Calculated properties

strontium tin oxide SrSnO3 (space group Imma), P = 2.5 GPa; GGA-PBEsol; volume 13.1 A^3/atom [measured: SrSnO3 (Pnma) at ambient pressure: volume 13.13 Å³/atom (diffraction)]
Al4NP2Sb (space group Amm2); GGA-PBEsol; volume 19.1 A^3/atom
Ba4AgAu2Bi (space group R3m), R3m order with 25% unlike pairs; r²SCAN; volume 35.1 A^3/atom
indium aluminum gallium arsenide In8AlGaAs10 (space group Cm), under uniaxial strain of +1% in the [010] direction; PET-OMAD-S (machine-learned potential); volume 27.2 A^3/atom
Zn6Te5S (space group I222); Stillinger-Weber (force field) (remark: doubtful: it relaxed to a cell whose proportions differ from the given one's by over 8%); volume 25.9 A^3/atom
strontium tin oxide Sr2SnO4 (space group Cmce); SevenNet-0 (machine-learned potential); volume 15.4 A^3/atom
In3GaPAs3 (space group Cm), ε_biax = +1% in the (001) plane; GGA-PBEsol; volume 26.3 A^3/atom
indium telluride In3Te4 (space group R-3m), under uniaxial strain of -1.5% in the [0001] direction; HSE06+D3(BJ); volume 28.8 A^3/atom